Relaxed structures from a DFT study of Rh on Si's site in ZrSiO4 (I41/amd)

They can include metastable forms and reference structures, such as a clean host or a free molecule. Learned potentials proposed many of the starting structures, and made any amorphous part.

A periodic cell (O64RhSi15Zr16, charge -1), relaxed in r2SCAN:
96
Lattice="6.6226 -6.6226 5.988 6.6226 6.6226 5.988 -6.6226 -6.6226 5.988" pbc="T T T"
O -1.224 -1.59 2.684
O 1.209 -1.61 2.664
Si 0.002 -1.642 3.748
Zr 3.229 1.65 3.746
O 3.309 -2.869 4.165
O 3.307 -0.436 4.176
O -0.005 -2.902 4.781
O 0.056 -0.505 4.901
Zr 0.001 -4.975 5.237
Si 3.315 -1.658 5.238
O -4.47 -5.023 5.572
O -2.073 -4.97 5.688
O 2.096 -4.96 5.69
O 4.537 -4.948 5.667
O 2.089 1.65 5.723
O 4.523 1.661 5.661
O 2.112 -1.696 6.329
O 4.538 -1.652 6.298
Si -3.331 -4.975 6.723
Zr 0.007 -1.682 6.734
Zr 6.641 -1.63 6.651
Zr 6.621 5.042 6.723
Si 3.33 -4.981 6.75
O 6.925 -3.634 6.79
Si 3.325 1.652 6.752
O 6.682 -6.139 6.949
O -0.006 -6.186 7.14
O -0.004 -3.757 7.147
O 6.611 0.464 7.16
O 6.608 2.913 7.181
O -3.364 -6.184 7.804
O 3.311 -6.204 7.81
O -3.381 -3.751 7.789
O 3.401 -3.775 7.839
O 3.346 0.421 7.812
O 3.339 2.873 7.821
Zr -3.331 -8.266 8.231
Zr 3.308 -8.276 8.229
Si -0.032 -4.973 8.226
Rh 6.381 -4.737 8.231
Zr 3.323 -1.673 8.23
Si 6.622 1.68 8.232
O -1.242 -8.193 8.602
O 1.212 -8.223 8.605
O -1.224 -1.691 8.639
O 1.227 -1.695 8.647
O 5.424 -1.747 8.618
O 7.853 -1.661 8.649
O -1.263 -4.96 9.28
O 1.186 -4.961 9.297
O 5.406 1.652 9.312
O 7.834 1.651 9.319
O 7.789 -5.035 9.509
Si -0.017 -8.209 9.661
O 5.283 -5.288 9.673
Si -0.002 -1.676 9.708
Si 6.629 -1.682 9.708
Zr 3.329 1.643 9.726
Zr 3.278 -4.991 9.808
Zr 9.927 1.658 9.759
O 9.934 -2.879 10.147
O 3.345 -0.46 10.132
O 3.317 -9.507 10.153
O 3.248 -7.081 10.156
O 3.3 -2.888 10.159
O 9.944 -0.439 10.166
O -0.043 -9.456 10.653
O -0.003 -0.44 10.736
O -0.005 -7.017 10.765
O -0.01 -2.874 10.798
O 6.594 -2.891 10.79
O 6.608 -0.449 10.771
Zr 0.043 -11.561 11.16
Si 3.314 -8.288 11.224
Zr -0.039 -4.936 11.224
Si 3.307 -1.665 11.219
Si 9.937 -1.666 11.223
Zr 6.589 -5.017 11.286
O 2.043 -4.97 11.681
O 4.482 -4.92 11.794
O 4.535 -8.288 12.292
O 2.109 -8.226 12.293
O 2.086 -1.658 12.284
O 4.517 -1.663 12.294
O 8.71 -1.671 12.28
O 11.15 -1.664 12.301
Zr 6.614 -1.656 12.69
Si 3.236 -4.956 12.786
O 6.611 -6.205 13.182
O 6.614 -3.728 13.169
O 3.253 -6.186 13.84
O 3.214 -3.733 13.846
Zr 3.302 -8.284 14.217
Si 6.609 -4.959 14.218
O 5.377 -4.96 15.266
O 7.855 -4.967 15.252

A periodic cell (O64RhSi15Zr16, charge -1, atomic moments summing to 1.8 μB), relaxed in r2SCAN with forces of up to 0.15 eV/Å left:
96
Lattice="6.6226 -6.6226 5.988 6.6226 6.6226 5.988 -6.6226 -6.6226 5.988" pbc="T T T"
O 1.189 -1.589 2.634
O -1.244 -1.632 2.692
Si -0.005 -1.635 3.736
Zr 3.292 1.676 3.787
O 3.277 -2.849 4.144
O 3.296 -0.42 4.182
O 0.004 -2.882 4.785
O 0.087 -0.464 4.857
Zr -0.006 -4.967 5.236
Si 3.31 -1.65 5.235
O -4.509 -5.062 5.614
O 4.498 -4.872 5.618
O -2.092 -4.978 5.686
O 2.079 -4.957 5.685
O 4.544 1.663 5.68
O 2.105 1.633 5.772
O 2.112 -1.682 6.327
O 4.539 -1.666 6.289
Si -3.339 -4.969 6.735
Si 3.324 -4.965 6.736
Zr 0.011 -1.67 6.714
Zr 6.636 -1.664 6.683
Zr 6.595 4.979 6.683
Si 3.348 1.646 6.78
O 6.332 -6.255 6.859
O 6.91 -3.675 6.857
O -0.008 -6.181 7.143
O -0.004 -3.753 7.143
O 6.622 0.436 7.167
O 6.61 2.878 7.169
O -3.387 -6.163 7.837
O 3.326 -6.205 7.779
O 3.369 -3.772 7.837
O -3.342 -3.73 7.778
O 3.372 0.415 7.833
O 3.344 2.868 7.846
Zr -3.342 -8.253 8.231
Zr 3.304 -8.279 8.229
Si -0.007 -4.967 8.224
Rh 6.606 -4.956 8.229
Zr 3.329 -1.68 8.23
Si 6.616 1.656 8.234
O -1.248 -8.21 8.624
O 1.205 -8.24 8.614
O -1.219 -1.694 8.614
O 1.233 -1.723 8.626
O 5.42 -1.722 8.621
O 7.853 -1.677 8.679
O -1.228 -4.96 9.29
O 1.212 -4.973 9.292
O 5.403 1.653 9.316
O 7.83 1.657 9.315
O 5.324 -5.26 9.602
O 7.904 -4.684 9.6
Si -0.017 -8.234 9.678
Si 0.003 -1.699 9.68
Si 6.614 -1.676 9.723
Zr 3.318 1.638 9.744
Zr 9.915 1.673 9.746
Zr 3.313 -4.987 9.775
O 3.248 -7.078 10.143
O 9.982 -2.856 10.142
O 3.331 -0.463 10.132
O 3.287 -9.513 10.175
O 3.315 -2.891 10.169
O 9.945 -0.42 10.175
O -0.033 -9.476 10.687
O 0.018 -0.456 10.687
O -0.001 -7.039 10.778
O -0.013 -2.895 10.779
O 6.52 -2.849 10.842
O 6.605 -0.431 10.774
Zr -0.006 -11.59 11.16
Si 3.305 -8.278 11.224
Zr -0.008 -4.967 11.224
Si 3.299 -1.661 11.223
Si 9.927 -1.656 11.223
Zr 6.616 -4.968 11.287
O 2.065 -4.972 11.669
O 4.502 -4.943 11.76
O 4.54 -8.261 12.273
O 2.104 -8.221 12.304
O 8.692 -1.674 12.272
O 11.128 -1.711 12.304
O 2.07 -1.648 12.278
O 4.497 -1.628 12.315
Zr 6.599 -1.642 12.703
Si 3.26 -4.957 12.769
O 6.621 -6.202 13.172
O 6.61 -3.731 13.172
O 3.266 -6.179 13.834
O 3.237 -3.726 13.822
Zr 3.305 -8.279 14.218
Si 6.616 -4.966 14.218
O 5.38 -4.962 15.263
O 7.852 -4.97 15.263

A periodic cell (O64RhSi15Zr16, charge +1), relaxed in r2SCAN with forces of up to 0.36 eV/Å left:
96
Lattice="6.6226 -6.6226 5.988 6.6226 6.6226 5.988 -6.6226 -6.6226 5.988" pbc="T T T"
O -1.211 -1.618 2.66
O 1.211 -1.615 2.661
Si 0 -1.642 3.746
Zr 3.401 1.656 3.769
O 3.309 -2.869 4.165
O 3.326 -0.431 4.172
O 0.001 -2.874 4.803
O -0.001 -0.434 4.834
Zr 0 -4.968 5.239
Si 3.315 -1.653 5.241
O 4.537 -4.966 5.649
O -4.538 -4.969 5.652
O -2.095 -4.966 5.677
O 2.095 -4.967 5.676
O 2.109 1.656 5.703
O 4.554 1.656 5.681
O 2.097 -1.659 6.314
O 4.539 -1.644 6.308
Si -3.326 -4.969 6.735
Si 3.326 -4.968 6.734
Zr 0 -1.666 6.73
Zr 6.623 -1.566 6.711
Zr 6.624 4.882 6.713
Si 3.334 1.655 6.759
O 6.617 -6.245 6.956
O 6.624 -3.682 6.956
O 0.001 -6.186 7.148
O 0.001 -3.749 7.147
O 6.623 0.455 7.171
O 6.624 2.861 7.174
O -3.344 -6.179 7.82
O 3.346 -6.179 7.819
O -3.353 -3.758 7.822
O 3.351 -3.758 7.821
O 3.338 0.432 7.823
O 3.338 2.877 7.824
Zr -3.312 -8.279 8.23
Zr 3.313 -8.279 8.234
Si 0.001 -4.967 8.21
Rh 6.625 -4.96 8.234
Zr 3.312 -1.657 8.233
Si 6.623 1.657 8.259
O -1.222 -8.252 8.645
O 1.222 -8.251 8.644
O -1.223 -1.683 8.645
O 1.223 -1.682 8.645
O 5.413 -1.691 8.647
O 7.833 -1.691 8.646
O -1.204 -4.967 9.295
O 1.206 -4.967 9.295
O 5.403 1.654 9.32
O 7.842 1.655 9.321
O 5.343 -4.98 9.511
O 7.906 -4.987 9.512
Si 0 -8.255 9.709
Si 0 -1.678 9.709
Si 6.623 -1.67 9.732
Zr 3.321 1.655 9.74
Zr 9.923 1.655 9.738
Zr 3.226 -4.967 9.757
O 3.313 -9.494 10.154
O 3.299 -7.052 10.16
O 3.3 -2.882 10.159
O 9.944 -2.882 10.159
O 3.315 -0.442 10.155
O 9.932 -0.441 10.155
O 0 -9.48 10.764
O 0 -7.034 10.787
O 0 -2.897 10.788
O 6.625 -2.887 10.811
O 0 -0.453 10.765
O 6.623 -0.441 10.792
Zr 0 -11.59 11.11
Si 3.308 -8.276 11.228
Zr 0 -4.963 11.226
Si 3.309 -1.66 11.229
Si 9.937 -1.66 11.228
Zr 6.622 -4.971 11.348
O 2.069 -4.967 11.668
O 4.514 -4.967 11.691
O 2.084 -8.266 12.296
O 4.525 -8.283 12.302
O 2.085 -1.668 12.296
O 4.528 -1.655 12.3
O 8.719 -1.655 12.301
O 11.161 -1.669 12.296
Si 3.289 -4.967 12.747
Zr 6.622 -1.646 12.715
O 6.623 -6.195 13.169
O 6.624 -3.74 13.168
O 3.285 -6.19 13.81
O 3.285 -3.746 13.812
Zr 3.312 -8.278 14.221
Si 6.623 -4.967 14.222
O 5.396 -4.966 15.275
O 7.85 -4.966 15.276

A periodic cell (O64RhSi15Zr16, charge +1, atomic moments summing to 1.8 μB), relaxed in r2SCAN with forces of up to 0.32 eV/Å left:
96
Lattice="6.6226 -6.6226 5.988 6.6226 6.6226 5.988 -6.6226 -6.6226 5.988" pbc="T T T"
O -1.208 -1.604 2.656
O 1.209 -1.602 2.657
Si 0 -1.636 3.744
Zr 3.394 1.655 3.776
O 3.309 -2.867 4.164
O 3.32 -0.428 4.175
O 0.001 -2.873 4.797
O 0 -0.434 4.84
Zr 0 -4.968 5.238
Si 3.315 -1.653 5.241
O -4.536 -4.968 5.643
O 4.536 -4.968 5.641
O -2.095 -4.967 5.683
O 2.095 -4.967 5.683
O 2.115 1.656 5.724
O 4.557 1.656 5.681
O 2.099 -1.66 6.315
O 4.542 -1.649 6.305
Si -3.333 -4.968 6.737
Si 3.333 -4.968 6.735
Zr 0 -1.671 6.725
Zr 6.623 -1.574 6.702
Zr 6.624 4.887 6.706
Si 3.344 1.655 6.767
O 6.62 -6.217 6.915
O 6.621 -3.712 6.913
O 0.001 -6.184 7.144
O 0.001 -3.751 7.144
O 6.623 0.449 7.174
O 6.623 2.864 7.176
O -3.361 -6.177 7.824
O 3.362 -6.176 7.823
O -3.366 -3.76 7.825
O 3.365 -3.76 7.824
O 3.353 0.431 7.829
O 3.354 2.878 7.829
Zr -3.314 -8.278 8.231
Zr 3.315 -8.277 8.236
Si 0.001 -4.967 8.211
Rh 6.624 -4.963 8.234
Zr 3.313 -1.658 8.233
Si 6.623 1.656 8.258
O -1.223 -8.236 8.639
O 1.224 -8.235 8.638
O -1.224 -1.698 8.64
O 1.224 -1.697 8.639
O 5.415 -1.707 8.643
O 7.832 -1.707 8.643
O -1.208 -4.967 9.292
O 1.209 -4.967 9.292
O 5.405 1.654 9.323
O 7.84 1.654 9.324
O 5.371 -4.976 9.553
O 7.876 -4.979 9.554
Si 0.001 -8.245 9.7
Si 0 -1.688 9.701
Si 6.623 -1.677 9.732
Zr 3.326 1.656 9.745
Zr 9.919 1.655 9.742
Zr 3.232 -4.967 9.765
O 3.314 -9.491 10.153
O 3.304 -7.049 10.163
O 3.305 -2.885 10.162
O 9.941 -2.885 10.162
O 3.315 -0.444 10.153
O 9.931 -0.444 10.153
O 0 -9.475 10.742
O 0 -0.459 10.745
O 0 -7.032 10.787
O 0 -2.9 10.788
O 6.624 -2.884 10.822
O 6.624 -0.441 10.786
Zr 0 -11.589 11.089
Si 3.309 -8.276 11.228
Zr 0 -4.965 11.227
Si 3.309 -1.659 11.228
Si 9.937 -1.659 11.228
Zr 6.622 -4.97 11.368
O 2.066 -4.967 11.668
O 4.509 -4.966 11.712
O 2.082 -8.272 12.292
O 4.524 -8.283 12.303
O 2.082 -1.663 12.292
O 4.525 -1.654 12.302
O 8.722 -1.654 12.304
O 11.163 -1.663 12.293
Zr 6.622 -1.641 12.711
Si 3.279 -4.967 12.755
O 6.623 -6.201 13.179
O 6.624 -3.733 13.178
O 3.269 -6.191 13.816
O 3.269 -3.744 13.817
Zr 3.311 -8.28 14.22
Si 6.623 -4.967 14.222
O 5.39 -4.967 15.266
O 7.856 -4.967 15.266

A periodic cell (O64RhSi15Zr16, charge +3), relaxed in r2SCAN with forces of up to 0.36 eV/Å left:
96
Lattice="6.6226 -6.6226 5.988 6.6226 6.6226 5.988 -6.6226 -6.6226 5.988" pbc="T T T"
O -1.208 -1.577 2.676
O 1.212 -1.578 2.681
O 1.386 1.238 3.343
Si 0 -1.659 3.765
Zr 3.456 1.662 3.77
O 3.293 -2.868 4.17
O 3.324 -0.422 4.185
O -0.001 -2.908 4.792
O -0.003 -0.471 4.884
Zr -0.001 -4.99 5.221
Si 3.302 -1.653 5.248
O -4.543 -4.972 5.681
O -2.086 -4.954 5.668
O 2.084 -4.955 5.666
O 4.541 -4.981 5.68
O 2.087 1.669 5.681
O 4.543 1.679 5.684
O 2.084 -1.664 6.325
O 4.532 -1.64 6.303
Si -3.305 -4.973 6.742
Si 3.303 -4.974 6.742
Zr 6.623 -1.489 6.705
Zr 6.625 4.97 6.739
Zr -0.001 -1.685 6.777
Si 3.314 1.666 6.753
O 6.598 -3.654 7.044
O 6.634 -6.077 7.09
O 0.002 -3.746 7.135
O 6.623 0.525 7.137
O 0.001 -6.163 7.162
O 6.624 2.934 7.216
O -3.223 -6.199 7.803
O 3.217 -6.199 7.804
O -3.382 -3.77 7.839
O 3.374 -3.769 7.836
O 3.297 0.445 7.818
O 3.345 2.885 7.822
Zr -3.303 -8.278 8.241
Zr 3.306 -8.278 8.246
Si 0.001 -4.934 8.219
Zr 3.306 -1.647 8.231
Si 6.622 1.692 8.258
Rh 6.63 -4.786 8.436
O 5.399 -1.586 8.592
O 7.845 -1.595 8.588
O -1.216 -8.241 8.69
O 1.217 -8.238 8.69
O -1.221 -1.667 8.677
O 1.221 -1.665 8.676
O 5.239 -5.381 9.31
O -1.191 -4.919 9.312
O 1.191 -4.919 9.313
O 5.41 1.617 9.33
O 7.835 1.616 9.329
Si 6.623 -1.767 9.633
Si 0 -1.629 9.745
Zr 3.32 1.657 9.744
Zr 9.925 1.653 9.742
Si 0.001 -8.224 9.764
Zr 3.17 -4.959 9.756
O 6.622 -3.35 10.128
O 3.331 -9.49 10.158
O 3.305 -7.041 10.173
O 3.335 -2.877 10.158
O 9.913 -2.879 10.16
O 3.326 -0.434 10.17
O 9.918 -0.437 10.168
O 0.003 -9.438 10.828
O -0.001 -6.979 10.798
O 0 -2.838 10.836
O -0.001 -0.4 10.807
O 6.626 -0.719 10.862
Zr -0.001 -11.542 11.151
Si 3.323 -8.274 11.235
Si 3.334 -1.658 11.239
Si 9.913 -1.659 11.24
Zr 0.001 -4.897 11.255
Zr 6.623 -5.095 11.391
O 4.538 -4.953 11.664
O 2.082 -4.944 11.672
O 2.093 -8.259 12.29
O 4.538 -8.29 12.315
O 4.564 -1.724 12.306
O 8.685 -1.725 12.309
O 2.105 -1.628 12.311
O 11.142 -1.626 12.313
Si 3.312 -4.956 12.738
Zr 6.623 -1.589 12.834
O 6.624 -3.721 13.093
O 6.622 -6.18 13.221
O 3.328 -6.177 13.805
O 3.28 -3.738 13.809
Zr 3.318 -8.267 14.219
Si 6.623 -4.906 14.229
O 5.396 -4.883 15.283
O 7.85 -4.884 15.283

A periodic cell (O64RhSi15Zr16, charge -3), relaxed in r2SCAN with forces of up to 0.18 eV/Å left:
96
Lattice="6.6226 -6.6226 5.988 6.6226 6.6226 5.988 -6.6226 -6.6226 5.988" pbc="T T T"
O -1.245 -1.653 2.689
O 1.203 -1.61 2.675
Si -0.015 -1.661 3.741
Zr 3.173 1.651 3.776
O 3.285 -2.873 4.17
O 3.323 -0.449 4.183
O 0.014 -2.901 4.792
O -0.031 -0.493 4.856
Zr 0.009 -4.984 5.226
Si 3.302 -1.66 5.246
O -4.417 -5.251 5.559
O 4.472 -4.982 5.604
O -2.055 -4.955 5.686
O 2.075 -4.998 5.671
O 4.53 1.667 5.691
O 2.084 1.651 5.798
O 4.494 -1.656 6.34
O 2.075 -1.649 6.309
Si -3.316 -5 6.73
Si 3.317 -4.977 6.746
Zr 6.651 -1.768 6.664
Zr -0.003 -1.657 6.743
Zr 6.603 5.151 6.743
Si 3.34 1.654 6.783
O -0.003 -6.192 7.136
O 6.543 -6.105 7.077
O 0.006 -3.751 7.163
O 6.583 0.425 7.178
O 6.626 2.907 7.171
O -3.307 -6.202 7.817
O 3.299 -6.21 7.798
O -3.303 -3.746 7.765
O 3.177 -3.746 7.796
O 3.368 0.415 7.836
O 3.352 2.882 7.846
Rh 6.12 -4.209 7.958
Zr -3.341 -8.264 8.237
Zr 3.297 -8.275 8.237
Si -0.027 -4.978 8.234
Zr 3.296 -1.698 8.226
Si 6.622 1.667 8.213
O -1.255 -8.193 8.594
O 5.452 -2.036 8.63
O 1.193 -8.272 8.655
O -1.223 -1.667 8.655
O 1.223 -1.655 8.657
O 7.871 -1.617 8.668
O -1.241 -4.972 9.296
O 1.187 -4.998 9.307
O 7.836 1.643 9.304
O 5.412 1.674 9.311
O 5.241 -5.011 9.512
O 7.889 -5.044 9.508
Si -0.062 -8.233 9.688
Si -0.003 -1.666 9.729
Si 6.653 -1.731 9.715
Zr 3.324 1.621 9.74
Zr 9.944 1.647 9.747
Zr 3.295 -4.993 9.795
O 3.321 -7.096 10.128
O 3.438 -0.504 10.098
O 3.26 -9.523 10.208
O 3.23 -2.898 10.174
O 9.919 -2.872 10.159
O 9.932 -0.446 10.162
O -0.211 -9.476 10.683
O 6.538 -0.465 10.731
O -0.018 -7.043 10.78
O -0.003 -2.877 10.792
O 0.011 -0.432 10.763
O 6.684 -2.877 10.85
Zr 6.637 -5.006 11.139
Si 3.32 -8.271 11.235
Zr -0.039 -4.953 11.236
Si 3.302 -1.672 11.221
Si 9.926 -1.66 11.23
Zr 0.032 -11.555 11.319
O 2.058 -4.996 11.691
O 4.506 -4.992 11.748
O 4.548 -8.302 12.293
O 2.139 -8.076 12.302
O 4.516 -1.699 12.288
O 11.138 -1.66 12.304
O 2.086 -1.606 12.29
O 8.704 -1.649 12.3
O 0.864 -10.206 12.685
Zr 6.607 -1.68 12.708
Si 3.275 -4.975 12.767
O 6.628 -6.208 13.169
O 6.596 -3.726 13.18
O 3.3 -6.183 13.848
O 3.253 -3.732 13.811
Zr 3.303 -8.291 14.219
Si 6.62 -4.968 14.223
O 5.383 -4.986 15.264
O 7.87 -4.948 15.26

A periodic cell (O64RhSi15Zr16, charge -3, atomic moments summing to 1.8 μB), relaxed in r2SCAN with forces of up to 0.12 eV/Å left:
96
Lattice="6.6226 -6.6226 5.988 6.6226 6.6226 5.988 -6.6226 -6.6226 5.988" pbc="T T T"
O -1.253 -1.656 2.694
O 1.206 -1.639 2.671
Si -0.014 -1.652 3.733
Zr 3.17 1.658 3.755
O 3.3 -2.873 4.168
O 3.299 -0.443 4.183
O 0.003 -2.888 4.793
O 0.014 -0.475 4.844
Zr 0.011 -4.968 5.239
Si 3.309 -1.662 5.244
O -4.407 -5.247 5.553
O -2.049 -4.965 5.687
O 2.09 -4.967 5.681
O 4.513 -4.967 5.658
O 2.072 1.654 5.748
O 4.517 1.655 5.684
O 2.087 -1.672 6.309
O 4.508 -1.67 6.33
Si -3.311 -4.996 6.725
Zr 6.65 -1.773 6.702
Zr 0.003 -1.657 6.729
Zr 6.607 5.082 6.704
Si 3.317 -4.989 6.753
Si 3.316 1.654 6.762
O 6.616 -6.227 7.002
O 0.002 -6.186 7.156
O 0.003 -3.752 7.16
O 6.627 0.428 7.16
O 6.612 2.885 7.171
O -3.332 -6.192 7.821
O 3.276 -6.223 7.796
O 3.301 -3.762 7.816
O -3.295 -3.741 7.756
O 3.322 0.422 7.82
O 3.332 2.875 7.833
Rh 6.225 -4.333 8.026
Zr -3.349 -8.264 8.232
Zr 3.294 -8.284 8.241
Si -0.033 -4.971 8.243
Zr 3.317 -1.682 8.227
Si 6.63 1.651 8.217
O -1.26 -8.2 8.598
O -1.228 -1.684 8.632
O 1.223 -1.699 8.636
O 1.186 -8.29 8.658
O 5.398 -1.648 8.667
O 7.862 -1.646 8.686
O -1.257 -4.969 9.294
O 1.186 -4.978 9.308
O 5.414 1.644 9.308
O 7.84 1.652 9.314
O 7.851 -4.912 9.447
O 5.236 -5.102 9.562
Si -0.068 -8.252 9.698
Si -0.004 -1.694 9.701
Si 6.625 -1.658 9.726
Zr 3.325 1.618 9.73
Zr 3.297 -4.996 9.81
Zr 9.953 1.654 9.757
O 3.293 -7.1 10.131
O 9.932 -2.87 10.149
O 3.36 -0.487 10.107
O 3.257 -9.53 10.211
O 3.286 -2.895 10.168
O 9.93 -0.439 10.178
O -0.224 -9.493 10.691
O 0.014 -0.452 10.71
O -0.021 -7.049 10.775
O -0.016 -2.897 10.779
O 6.58 -2.848 10.824
O 6.625 -0.431 10.796
Si 3.31 -8.273 11.237
Zr -0.042 -4.974 11.24
Zr 6.599 -4.983 11.158
Si 3.303 -1.668 11.217
Si 9.921 -1.667 11.231
Zr 0.072 -11.589 11.304
O 2.06 -4.982 11.693
O 4.502 -4.988 11.784
O 4.55 -8.287 12.281
O 2.138 -8.075 12.316
O 2.091 -1.657 12.287
O 4.515 -1.65 12.288
O 8.695 -1.679 12.296
O 11.127 -1.673 12.305
O 0.864 -10.208 12.667
Zr 6.603 -1.665 12.717
Si 3.26 -4.973 12.785
O 6.635 -6.208 13.17
O 6.595 -3.733 13.166
O 3.252 -3.732 13.827
O 3.282 -6.181 13.865
Zr 3.3 -8.287 14.216
Si 6.615 -4.968 14.222
O 5.378 -4.991 15.264
O 7.861 -4.939 15.265

A periodic cell (O64RhSi15Zr16, charge -2, atomic moments summing to 1 μB), relaxed in r2SCAN with forces of up to 0.11 eV/Å left:
96
Lattice="6.6226 -6.6226 5.988 6.6226 6.6226 5.988 -6.6226 -6.6226 5.988" pbc="T T T"
O -1.243 -1.618 2.709
O 1.208 -1.62 2.661
Si 0.003 -1.648 3.743
Zr 3.171 1.662 3.752
O 3.307 -2.866 4.164
O 3.295 -0.436 4.179
O 0 -2.902 4.785
O 0.106 -0.508 4.89
Zr 0.001 -4.975 5.237
Si 3.316 -1.657 5.238
O -4.466 -5.077 5.582
O -2.072 -4.974 5.685
O 2.094 -4.954 5.688
O 4.526 -4.926 5.66
O 2.084 1.637 5.749
O 4.523 1.663 5.675
O 2.119 -1.704 6.334
O 4.539 -1.657 6.298
Zr 6.653 -1.643 6.637
Si -3.325 -4.977 6.728
Zr 0.015 -1.672 6.73
Zr 6.609 5.101 6.719
Si 3.327 -4.987 6.752
O 7.034 -3.589 6.786
Si 3.327 1.648 6.761
O 6.565 -6.178 6.985
O -0.008 -6.184 7.141
O -0.005 -3.755 7.148
O 6.611 0.462 7.164
O 6.605 2.914 7.176
O -3.354 -6.182 7.809
O 3.283 -6.219 7.793
O 3.404 -3.777 7.837
O -3.355 -3.731 7.763
O 3.351 0.415 7.819
O 3.331 2.869 7.831
Zr -3.34 -8.256 8.232
Zr 3.305 -8.279 8.23
Si -0.036 -4.971 8.232
Rh 6.189 -4.542 8.231
Zr 3.327 -1.677 8.23
Si 6.62 1.685 8.226
O -1.249 -8.19 8.602
O 1.205 -8.236 8.601
O 5.426 -1.754 8.621
O -1.22 -1.681 8.629
O 1.234 -1.702 8.64
O 7.868 -1.635 8.666
O -1.264 -4.955 9.284
O 1.186 -4.961 9.295
O 5.405 1.654 9.312
O 7.832 1.656 9.318
O 7.828 -4.917 9.474
Si -0.023 -8.214 9.658
O 5.238 -5.392 9.675
Si 0.001 -1.677 9.699
Si 6.635 -1.679 9.707
Zr 3.321 1.635 9.729
Zr 3.293 -5.004 9.821
Zr 9.935 1.664 9.756
O 3.213 -7.1 10.144
O 9.944 -2.865 10.141
O 3.353 -0.469 10.126
O 3.299 -9.522 10.174
O 3.306 -2.89 10.16
O 9.95 -0.427 10.175
O -0.057 -9.462 10.646
O 0.012 -0.434 10.711
O 0 -7.02 10.761
O -0.013 -2.874 10.785
O 6.573 -2.877 10.798
O 6.603 -0.446 10.771
Zr 0.04 -11.571 11.231
Si 3.314 -8.288 11.224
Zr 6.599 -5.014 11.216
Zr -0.048 -4.927 11.224
Si 3.306 -1.667 11.22
Si 9.933 -1.662 11.223
O 2.046 -4.974 11.686
O 4.488 -4.912 11.801
O 4.55 -8.271 12.272
O 2.126 -8.189 12.305
O 4.513 -1.659 12.296
O 8.699 -1.679 12.271
O 11.136 -1.672 12.306
O 2.086 -1.646 12.281
Zr 6.608 -1.663 12.693
Si 3.24 -4.951 12.788
O 6.616 -6.204 13.174
O 6.611 -3.728 13.167
O 3.263 -6.178 13.846
O 3.214 -3.725 13.845
Zr 3.305 -8.28 14.217
Si 6.611 -4.961 14.218
O 5.377 -4.961 15.268
O 7.854 -4.968 15.261

A periodic cell (O64RhSi15Zr16, atomic moments summing to 0.9 μB), relaxed in r2SCAN with forces of up to 0.40 eV/Å left:
96
Lattice="6.6226 -6.6226 5.988 6.6226 6.6226 5.988 -6.6226 -6.6226 5.988" pbc="T T T"
O -1.211 -1.604 2.659
O 1.212 -1.603 2.66
Si 0 -1.635 3.742
Zr 3.347 1.655 3.787
O 3.304 -2.867 4.165
O 3.325 -0.433 4.175
O 0.001 -2.879 4.792
O 0 -0.455 4.856
Zr 0 -4.968 5.238
Si 3.315 -1.654 5.241
O -4.515 -4.968 5.628
O 4.515 -4.967 5.626
O -2.089 -4.967 5.688
O 2.09 -4.968 5.687
O 4.556 1.656 5.683
O 2.116 1.656 5.752
O 2.099 -1.664 6.315
O 4.537 -1.645 6.305
Si -3.332 -4.968 6.739
Si 3.333 -4.968 6.738
Zr 0 -1.666 6.726
Zr 6.623 -1.62 6.692
Zr 6.624 4.935 6.696
Si 3.352 1.655 6.776
O 6.619 -6.226 6.877
O 6.622 -3.702 6.873
O 0.001 -6.183 7.145
O 0.001 -3.752 7.145
O 6.623 0.442 7.174
O 6.623 2.873 7.176
O -3.36 -6.18 7.821
O 3.361 -6.179 7.82
O -3.365 -3.757 7.822
O 3.364 -3.758 7.822
O 3.362 0.429 7.835
O 3.363 2.881 7.836
Zr -3.317 -8.275 8.23
Zr 3.318 -8.274 8.236
Si 0.001 -4.968 8.22
Rh 6.626 -4.959 8.234
Zr 3.317 -1.662 8.233
Si 6.623 1.657 8.249
O -1.226 -8.227 8.632
O 1.226 -8.226 8.631
O -1.226 -1.707 8.633
O 1.227 -1.707 8.633
O 5.412 -1.706 8.646
O 7.834 -1.706 8.646
O -1.215 -4.967 9.292
O 1.217 -4.967 9.292
O 5.406 1.654 9.322
O 7.839 1.654 9.322
O 5.362 -4.98 9.592
O 7.887 -4.982 9.595
Si 0.001 -8.237 9.691
Si 0 -1.696 9.692
Si 6.623 -1.677 9.729
Zr 3.321 1.655 9.744
Zr 9.923 1.655 9.741
Zr 3.279 -4.968 9.775
O 3.318 -9.491 10.154
O 3.299 -7.054 10.163
O 3.301 -2.88 10.161
O 9.944 -2.88 10.162
O 3.319 -0.445 10.154
O 9.927 -0.445 10.154
O 0 -9.473 10.714
O 0 -0.461 10.717
O 0 -7.033 10.785
O 0 -2.899 10.787
O 6.624 -2.863 10.837
O 6.624 -0.435 10.781
Zr 0.001 -11.59 11.121
Si 3.309 -8.276 11.228
Zr 0 -4.964 11.227
Si 3.309 -1.659 11.228
Si 9.937 -1.659 11.228
Zr 6.621 -4.971 11.337
O 2.067 -4.967 11.67
O 4.507 -4.966 11.74
O 2.086 -8.267 12.293
O 4.523 -8.288 12.302
O 2.087 -1.667 12.292
O 11.159 -1.668 12.293
O 4.525 -1.65 12.301
O 8.722 -1.65 12.302
Zr 6.622 -1.647 12.711
Si 3.272 -4.967 12.764
O 6.623 -6.202 13.179
O 6.624 -3.732 13.179
O 3.26 -6.194 13.822
O 3.26 -3.742 13.824
Zr 3.307 -8.283 14.22
Si 6.623 -4.967 14.222
O 5.388 -4.967 15.265
O 7.858 -4.967 15.265
